Formula & Space group & Case & measured & Functional & Remark & Calculated E$_{gap}$ [eV] \\
\hline
monoclinic C$_6$N$_4$ & P2$_1$/c & at 0.5 GPa & - & HSE06+D3(BJ) & - & 3.13 \\
antiperovskite Er$_3$InN & - & - & - & HISS & - & 0.00 \\
rhombohedral Sn$_2$O$_3$ & R-3 & +2.4% biaxial strain in the (0001) plane & - & r²SCAN+rVV10 & - & 2.59 \\
rhombohedral Ag$_2$Ni$_3$Sn$_2$ & R-3m & - & - & HISS+SOC & - & 0.00 \\
monoclinic KGeF$_3$ & P2$_1$/m & - & - & mBJ & - & 5.07 \\
Ag2BeSe4Si & I-4 & - & - & DD-RSH-CAM & - & 2.83 \\
tetragonal CaCo$_2$SiGa & I4mm & on the lattice of CaCo2SiSb & - & DFT-PBEsol & - & 0.00 \\
orthorhombic Cu$_2$SnTe$_3$ & Imm2 & at 1.5 GPa & - & DFT-PBEsol & - & 0.00 \\
orthorhombic Sr$_2$BiSb$_2$ & Immm & - & - & DFT-HSE06 & - & 0.00 \\
hexagonal InN & - & -4.5% biaxial strain in the (10-10) plane & unstrained InN (P63mc): band gap = 0.7 eV (approximate) & PBE0 & - & 1.30 \\
trigonal SrZnO$_2$ & P3$_1$21 & - & SrZnO2 (Pnma): band gap = 3.95 eV (nanostructure, optical absorption edge) & DFT-r2SCAN & - & 2.74 \\
monoclinic NiFe$_5$ & P2/m & - & - & PBEsol+SOC & - & 0.00 \\
rhombohedral B$_2$AsSb & R3m & +2.4% biaxial strain in the (0001) plane, other dimensions held & - & DFT-PBEsol & - & 0.72 \\
BaSr2NiO4 & C2/c & at 2.5 GPa & - & r²SCAN+rVV10 & - & 1.13 \\
rhombohedral KNaO$_6$At$_2$ & R3 & - & - & DFT-HSE06 & doubtful: two programs disagree under PBEsol & 2.89 \\
tetragonal Ti$_2$Ag & I4/mmm & -1% uniaxial strain along [001] & - & DFT-r2SCAN & - & 0.00 \\